PBEsol run on Ba2SrGe6 (Immm, no. 71), lanthanum dopant on a strontium site, on 1 of 4 sublattice sites finished: density of states within about 0.4 eV of the Fermi energy = 0.296 states/eV per atom
HSE06 run on LaTa2Fe3 (P4/mmm, no. 123), (110)-oriented surface, 10.7 Å thick finished: density of states within about 0.2 eV of the Fermi energy = 0.513 states/eV per atom, spin polarization near EF = -1.33 %, maximum local spin moment = 2.800 μB
r2SCAN run on Sc2Ir6B (Fm-3m, no. 225), (111)-oriented surface, 9.2 Å thick finished: calculated electronic band gap = 0.00 eV
PBEsol run on Ti2Co3Ge (P63/mmc), (10-10) surface, 4.2 Å film finished: density of states within about 0.2 eV of the Fermi energy = 1.184 states/eV per atom
HSE06 run on Y4Ru2Ag, (0001) film, about 8 Å thick (on the ordered crystal's own axes) finished: calculated electronic band gap = 0.00 eV
SOGGA11 run on Ba2Al (I4/mmm, no. 139), mercury dopant on an aluminum site, on 1 of 9 sublattice sites (remark: doubtful: it relaxed to a cell whose proportions differ from the given one's by over 8%) finished: ΔE_sub = -0.55 eV
SG4 run on Ag2BiSbSe4 (Imma, no. 74), (110)-oriented surface, 14.3 Å thick finished: ionization energy = 4.21 eV
HSE06 run on NaHf2VF11 (C2/m) finished: calculated widest band gap in the vicinity of the Fermi level = 5.255 eV, calculated E_gap (HOMO-LUMO) = 4.050 eV, maximum local spin moment = 2.463 μB
r2SCAN+D3(BJ) run on pyrite-type magnesium peroxide, germanium dopant on a magnesium site, on 1 of 16 sublattice sites finished: calculated widest band gap in the vicinity of the Fermi level = 2.632 eV, calculated E_gap (HOMO-LUMO) = 2.632 eV [lab value: MgO2 (Pa-3): optical gap 4.41 eV (nanostructure, UV-Vis absorption)]
r2SCAN run on MoPt3Cu2 (P4/mmm, no. 123) finished: calculated electronic band gap = 0.00 eV
HSE06 run on Mo3Pd2N (P4_132, no. 213), (001)-oriented surface, 10.2 Å thick (remark: doubtful: it includes the strain energy of another functional's geometry) finished: surface energy σ = 2.69 J m-2
r2SCAN run on ScRu2Ga2 (P4/mbm, no. 127), (100)-oriented surface, 10.6 Å thick finished: vacuum work function = 4.51 eV
HSE03 run on PbSnSe2 (P4/nmm, no. 129), (101)-oriented surface, 8.0 Å thick finished: calculated electronic band gap = 1.15 eV
HISS run on La5NiTe2 (Pbam), (100) surface, 8.1 Å film finished: calculated electronic band gap = 0.00 eV
vdW-DF-cx run on CdZnS2 (I-42d, no. 122), (110)-oriented surface, 4.0 Å thick (remark: doubtful: it includes the strain energy of another functional's geometry) finished: surface energy σ = 0.58 J m-2
r2SCAN+SOC run on TiTaRu2 (Cmmm, no. 65), neutral ruthenium vacancy defect (8-fold site), supercell of 24 atoms finished: density of states within about 0.4 eV of the Fermi energy = 0.632 states/eV per atom
LDA run on FeAl6 (Cmcm), Zn substituting for Al (site 2 of 3), 1 in 24 finished: density of states within about 0.4 eV of the Fermi energy = 0.324 states/eV per atom
r2SCAN run on Ti2In2N (R-3m, no. 166), (10-11)-oriented surface, 8.1 Å thick finished: density of states within about 0.2 eV of the Fermi energy = 0.585 states/eV per atom
r2SCAN run on Ti2Rh (Cmcm, no. 63), neutral titanium vacancy defect (next to 4 Rh and 10 Ti), supercell of 36 atoms finished: mean outward relaxation of the nearest neighbours around the defect = -0.033 Å, maximum host-atom displacement Δr_max = 0.147 Å
HSE06 run on Rh3Cu (I4/mmm, no. 139), silver dopant on a copper site, on 1 of 8 sublattice sites finished: density of states within about 0.4 eV of the Fermi energy = 0.749 states/eV per atom
PET-OMat-S (machine-learned potential) run on IrCo8Ni3 (P3m1) finished: ΔEf = 0.03 eV atom⁻¹
HSE12s run on Co2Ag2Cu (C2/m, no. 12), (001)-oriented surface, 16.6 Å thick finished: magnetic moment = 0.86 μB per atom
SevenNet-0 (machine-learned potential) run on Au3Ag5In4 (P3m1, no. 156), neutral indium on the silver site (next to 12 Ag), 48-atom supercell, referenced to the pure elements finished: defect formation enthalpy ΔHf = -0.52 eV
PBEsol run on Cs3PtH5 (P4/mbm, no. 127), gold dopant on a platinum site, on 1 of 4 sublattice sites finished: total magnetization of the cell = 0.986 μB, maximum local spin moment = 0.058 μB
rMS-RPBEl run on HgZnS2 (I-42d) finished: hole effective mass mh* harmonically averaged over directions = 0.325 m_e
r2SCAN run on CeH2P2O6, nanosheet finished: ionization energy = 7.04 eV
r2SCAN run on TiFe2Ga (Fm-3m, no. 225) (remark: doubtful) finished: density of states within about 0.4 eV of the Fermi energy = 0.972 states/eV per atom, spin polarization near EF = -42.56 %
r2SCAN+rVV10+SOC run on Pd6Al5 (Immm, no. 71) finished: density of states within about 0.4 eV of the Fermi energy = 0.347 states/eV per atom
HSE06 run on In4Ga3AlSb8 (Cm, no. 8), silicon dopant on a gallium site (site 2 of 3), on 1 of 6 sublattice sites (remark: doubtful) finished: ΔE_sub = 1.56 eV
PBEsol run on HfPtPd2Te8 (P3m1, no. 156), neutral palladium vacancy defect (site 1 of 2), supercell of 36 atoms finished: density of states within about 0.4 eV of the Fermi energy = 0.445 states/eV per atom
HSE06 run on Pt3In2 (P63/mmc) (remark: doubtful) finished: density of states within about 0.4 eV of the Fermi energy = 0.153 states/eV per atom
r2SCAN+SOC run on TaMoSe4, neutral molybdenum on the tantalum site in a sheet, 36-atom supercell, referenced to the pure elements (remark: doubtful: it includes the strain energy of another functional's geometry) finished: defect formation enthalpy ΔHf = 0.50 eV